Within MACE-MPA-0 (machine-learned potential), a nanosheet of TiSnS₄ (+3% uniaxial strain along the shortest lattice vector) is found to have a strain energy per atom of 7.351 meV/atom and a uniaxial stress (tension positive) of 2.067 N/m.

Within PET-OMat-S (machine-learned potential), Hf₂ZrMoN₄ (space group P3m1) is found to have a polycrystalline shear modulus in the Voigt-Reuss-Hill approximation of 120.3 GPa, an isotropic Young's modulus in the Voigt–Reuss–Hill (VRH) scheme of 309.3 GPa, a single-crystal elastic constant C11 of 377.5 GPa, a single-crystal elastic constant C12 of 115.7 GPa, a single-crystal elastic constant C13 of 185.0 GPa and a single-crystal elastic constant C33 of 480.5 GPa.

Within r2SCAN+rVV10, KCdI₃ (space group Pm3̄m) (P = 6 GPa) is found to have a calculated bandgap energy of 0.27 eV.

Sr₂TiMoO₆ (space group I4/m) ((110) plane strained biaxially by +1%) was studied in DFT-PBEsol, where its lattice parameter c equals 7.921 Å, its crystal density equals 5.637 g/cc, its mean nearest-neighbour distance equals 2.117 Å, its shortest Mo–X distance (X in the first shell) equals 1.955 Å, its d_max from Mo to its first coordination shell equals 1.979 Å and its (110) out-of-plane strain equals -0.532 %.

Within DFT-PBEsol, InNbO₄ (space group Cmmm) is found to have an E_form of -2.30 eV atom⁻¹.

Within rigid-ion Morse (force field), BaSrTi₂O₆ (space group Cm) ((010) plane strained biaxially by +1.6%) (remark: doubtful) is found to have a strain energy per atom of 6.719 meV/atom and a direction-averaged in-plane stress σ_ip (positive for tension) of 5.266 GPa.

cubic Laves phase Au₂Pb ((001) plane strained biaxially by -1.6%) was studied in EAM (force field), where its lowest ω_opt(Γ) (< 0 if imaginary) equals 44.40 cm-1.

Ge₂ZrTiO₈ (space group Pmm2) was studied in DFT-PBEsol, where its atomic volume equals 11.1 Å3/atom.

AlN was studied in DFT-PBE, where its atomic volume equals 10.7 Å3/atom. Experiment gives it a volume of 10.43 Å³/atom (diffraction).

Within DFT-PBE, MoSi₂ (space group Fm3̄m) is found to have an atomic volume of 16.8 Å3/atom. When MoSi2 (I4/mmm) is measured, the volume is 13.42 Å³/atom (diffraction).

Within DFT-PBE, δ-AuSn (-2% uniaxial deformation along [11̄00]) is found to have an average strain perpendicular to the loading direction of 0.871 %.

Within DFT-r2SCAN, MgTa11Si8 (space group P4/m) is found to have a density of electronic states g(E) within roughly 0.4 eV on either side of the Fermi level of 0.334 states/eV per atom.

TaMoN₂ (space group P3m1) was studied in DFT-r2SCAN, where its atomic volume equals 10.4 Å3/atom.

ordered GaSe₀.₂₅S₀.₇₅ (space group P3̄m1) (P3̄m1 ordering, 0% unlike pairs) was studied in GLLB-SC, where its calculated bandgap energy equals 2.33 eV.

Ti₃PtSi₄ (space group Pm) ((010) plane strained biaxially by +1.5%) was studied in DFT-PBE, where its lattice constant a equals 5.031 Å, its b-axis length equals 3.684 Å, its lattice parameter c equals 6.555 Å, its crystal density equals 6.167 g/cc, its mean nearest-neighbour distance equals 2.489 Å and its shortest Pt–X distance (X in the first shell) equals 2.467 Å.

TaHfC₂ (space group P4/mmm) was studied in DFT-r2SCAN, where its density of electronic states g(E) within roughly 0.2 eV on either side of the Fermi level equals 0.251 states/eV per atom and its ⟨v_F⟩ equals 8.507 10⁵ m/s.

Within DFT (LDA), TiNbSi₄ (space group Pmma) ((001) plane strained biaxially by -4.5%) is found to have a density of electronic states g(E) within roughly 0.4 eV on either side of the Fermi level of 0.365 states/eV per atom.

Within PET-OMAD-S (machine-learned potential), KNaAl₂Te₄ (space group I422) (+3% uniaxial deformation along [001]) is found to have a strain energy per atom of 5.323 meV/atom and a σ (uniaxial, tension positive) of 1.907 GPa.

Within PBE+D3(BJ), Al4Se3S (space group P3m1) (on the lattice of Ga4Se3S) (remark: without LO-TO splitting) is found to have a highest Γ-point phonon frequency of 466 cm-1.

Ca₄AsNbS₈ (space group C2/m) (in the unit cell of Ca₄SbNbS₈) was studied in DFT-PBE, where its mean nearest-neighbour distance equals 2.582 Å and its avg. NN distance at the As site (6 neighbors) equals 2.592 Å.

Within DFT-PBEsol, MoCrO6 (space group Amm2) (+3.6% biaxial strain in the (001) plane) is found to have a d_max from Cr to its first coordination shell of 1.802 Å and a (001) out-of-plane strain of -3.635 %.

Within DFT-PBEsol, SnO2 (space group P3221) (on the lattice of TiO2) is found to have a calculated direct band gap of 1.864 eV. Measurements on unstrained SnO2 (rutile, P42/mnm) find a band gap of 3.6 eV (single crystal).

TiHf₂NbO₈ (space group P2) (uniaxial ε_[010] = +1.5%, ε_⊥ = 0) was studied in MACE-MPA-0 (machine-learned potential), where its strain energy per atom equals 1.996 meV/atom and its σ (uniaxial, tension positive) equals 3.186 GPa.

Ti4CN (space group I-4m2) (+1% biaxial strain in the (001) plane, other dimensions held) was studied in rSCAN, where its density of electronic states g(E) within roughly 0.2 eV on either side of the Fermi level equals 0.504 states/eV per atom, its strain energy per atom equals 3.825 meV/atom and its direction-averaged in-plane stress σ_ip (positive for tension) equals 4.809 GPa.